DFT results

DFT (r2SCAN) predicts that Ga3 Sc4 Si1 (Pmm2) has a bulk modulus B of 89 GPa.
r²SCAN, against HSE06's band edges predicts that the Co<sub>Te</sub> defect in O4 Se1 Te1 (Ima2) has a donor transition level below the conduction band minimum of 3.69 eV and a deepest defect level measured from the nearest band edge of 1.74 eV.
DFT (r2SCAN) gives the Ca1 P2 Pd2(1 1 2) surface (I4/mmm) a meta-GGA (r2SCAN) adsorption energy for *H of -0.32 eV, an E<sub>ads</sub> of CO (r2SCAN) of -1.171 eV and a r2SCAN adsorption energy of H relative to that of CO of 0.85 eV.
DFT (r2SCAN) predicts that the F<sub>i</sub> defect in Ca2 Ga3 (Fdd2) has a binding energy E<sub>b</sub> of one inserted F atom of 4.45 eV, a relaxation volume of one F interstitial of 11.2 Å^3 and a change in total cell magnetisation on addition of one fluorine atom of 0.00 μB.
the study of a defect (r²SCAN, against HSE06's band edges) gives the As<sub>S</sub> defect in ordered AgAlSe<sub>1.5</sub>S<sub>0.5</sub> (C2) a ΔH<sub>f</sub> of the defect at E<sub>F</sub> = E<sub>VBM</sub> + E<sub>g</sub>/2 in its most favorable growth limit of 1.07 eV and an E<sub>form</sub> (lowest-energy defect site, midgap E<sub>F</sub>, growth conditions favouring the defect) of 1.07 eV.
r²SCAN+rVV10 predicts that orthorhombic SrSnO<sub>3</sub> (Pnma) has a cell volume per atom of 13.2 A^3/atom. Measurements on it find a volume of 13.13 Å³/atom (diffraction).
DFT (r2SCAN) predicts that La2 Li1 S3 (Pnma) has a crystal elongation from the Wulff construction of 1.15, a flatness of the Wulff construction of 1.024, a Wulff area ratio A<sub>hkl</sub>/A<sub>total</sub> for the dominant form of 29 %, a surface energy weighted by Wulff facet area fractions of 0.68 J/m^2, a formation energy of a 5-nanometer particle of -2.111 eV atom⁻¹ and a sphericity of the equilibrium crystal shape of 0.91.
r²SCAN+rVV10 predicts that Ba8 Bi5 Te1 (I-4) has a cell volume per atom of 42.2 A^3/atom.
hybrid DFT (HSE06) predicts that La2 O24 P4 S1 Ta2 Te1 (P1) has a ΔE<sub>f</sub> of -2.40 eV atom⁻¹.
DFT (r2SCAN) gives the O4 Pb1 Ti1(1 0 0) surface (I4<sub>1</sub>md) (remark: with the H2O split) a ΔE<sub>ads</sub>(H<sub>2</sub>O) at a metal/metalloid cation site of -1.39 eV and a H<sub>2</sub>O adsorption energy minus NH<sub>3</sub> adsorption energy on a metal/metalloid cation of 0.03 eV.
DFT (r2SCAN) predicts that Sc3ZrN4 (Cmmm) has a γ (most stable face and termination) of 1.42 J/m^2 and a work function Φ for the most stable facet and termination of 2.08 eV.
DFT-PBEsol gives the (10-14) surface of Th2SbP (R-3m) a work function Φ of 3.31 eV.
DFT (r2SCAN) predicts that Tc1 V1 Zr1 (Imma) has a bulk modulus B of 193 GPa.
HSE06+D3 predicts that S1 Sb2 Se4 Sn2 (P-3m1) has a calculated minimum vertical gap between the valence and conduction bands of 0.18 eV, a calculated E<sub>g</sub> (with SOC) of 0.11 eV, a ρ<sub>calc</sub> of 6.06 g cm⁻³ and a signed distance to the hull of all other phases (positive above) of 46 meV per atom.
DFT (r2SCAN) gives a dilute Ba solute in Fe3Ir4 (I4/mmm) a solution enthalpy ΔH<sub>sol</sub> of barium of 3.71 eV, an enthalpy of solution of Ba at saturation of 4.74 eV and a Ba impurity relaxation volume Ω<sub>rel</sub> of 16.3 Å^3.
DFT-PBEsol gives Cu2 S2 Se1 Sn1 (Imm2) a G-modulus of 27 GPa and a tensile modulus of 73 GPa.
r²SCAN+rVV10 predicts that Br3 Gd1 I3 Na3 (Cm) has a G-modulus of 9 GPa and a tensile modulus of 22 GPa.
derived from a search for surface states (r²SCAN) predicts that Ca1 O6 Ra1 Ti2 (P4/mmm) (remark: may differ on a face or cut of like energy) has a semi-local surface gap normalised to the bulk value, E<sub>g</sub>,surf/E<sub>g</sub>,bulk of 88 %.
hybrid DFT (HSE06) predicts that Ge1 In4 Se4 (Pa-3) has a calculated minimum vertical gap between the valence and conduction bands of 1.47 eV, a calculated E<sub>g</sub> (with SOC) of 1.34 eV, a ρ<sub>calc</sub> of 5.48 g cm⁻³ and a signed distance to the hull of all other phases (positive above) of 21 meV per atom.
HSE06+D3 predicts that K3 Rb3 Se13 Sn3 Zn4 (R3m) has a calculated minimum vertical gap between the valence and conduction bands of 2.40 eV, a calculated E<sub>g</sub> (with SOC) of 2.26 eV, a ρ<sub>calc</sub> of 3.80 g cm⁻³ and a signed distance to the hull of all other phases (positive above) of 79 meV per atom. In experiments on K3 Rb3 Se13 Sn3 Zn4 (trigonal), the band gap is 2.6 eV (single crystal) and the density is 3.435 g/cm³ (single crystal, calculated from X-ray cell).
hybrid DFT (HSE06) gives ordered Mg<sub>0.9375</sub>Zn<sub>0.0625</sub>B<sub>9</sub>N (R3m) a calculated band gap of 2.34 eV.
hybrid DFT (HSE06) predicts that Cu2 Mg1 S1 Se3 Si1 (Pmn2<sub>1</sub>) has a calculated minimum vertical gap between the valence and conduction bands of 2.42 eV and a calculated E<sub>g</sub> (with SOC) of 2.40 eV.
a hydrogen-like model (on r²SCAN+rVV10's band mass) predicts that interstitial H in RhSbTe (P213) (remark: a hydrogen-like estimate) has a donor level below the CBM (DD-RSH-CAM) of 0.03 eV and a deepest defect level from the nearest band edge (DD-RSH-CAM) of 0.03 eV.
r²SCAN+U, scaled to measurement predicts that tetragonal CaWO<sub>4</sub> has a Mn²⁺ luminescence energy from r2SCAN+U of 2.27 eV.
band alignment in G0W0 (on r²SCAN's bands) predicts that the NaAlSi<sub>2</sub>O<sub>6</sub> jadeite(1 1 0) surface has an ionisation energy of the most stable surface (G₀W₀) of 10.00 eV and a G0W0 electron affinity of the most stable surface of 0.76 eV.
DFT (r2SCAN) predicts that CeThCN (P4/mmm) has a bulk modulus B of 129 GPa.
r²SCAN+rVV10 predicts that In2 Mg3 Sc3 (Pm) has a bulk modulus B of 61 GPa.
DFT (r2SCAN) predicts that ordered Cd<sub>0.5</sub>Zn<sub>0.5</sub>GeP<sub>2</sub> (I-4) has a ρ<sub>calc</sub> of 4.38 g cm⁻³, a signed distance to the hull of all other phases (positive above) of 12 meV per atom and an E<sub>coh</sub> of 3.20 eV atom⁻¹.
DFT (r2SCAN) gives the Sb1 Sc5 Te4(01-12) surface (R-3m) (remark: on (01−12), with the saddle 0.10 eV below the gas) a kinetic barrier to dissociative adsorption of NH<sub>3</sub> gas with the r2SCAN meta-GGA of 0.00 eV.
DFT (r2SCAN) predicts that the He<sub>i</sub> defect in C2 Fe1 Sc1 (P4/nmm) (remark: in a cell of 32 atoms) has a binding energy E<sub>b</sub> of one inserted He atom of -3.49 eV and a relaxation volume of one He interstitial of 7.6 Å^3.
DFT (r2SCAN) predicts that L12-ordered CoNi<sub>3</sub> has a largest atom-resolved magnetic moment of 2.08 μB, a saturation magnetisation μ_0M_s of 1.14 T, an absolute DOS spin polarization at E<sub>F</sub> of 80 % and an energetic preference for ferromagnetism over the lowest-lying alternative ordering of 70 meV per magnetic atom. When CoNi3 (Fm-3m) is measured, the ordered moment is 1.9 μB (for Co, neutron diffraction) and the saturation moment per atom is 0.9 μB (extrapolated to 0 K and infinite field, magnetic induction).
DFT (r2SCAN) predicts that the Na4 O6(12-32) surface (Cc) has a surface formation energy of 0.37 J/m^2.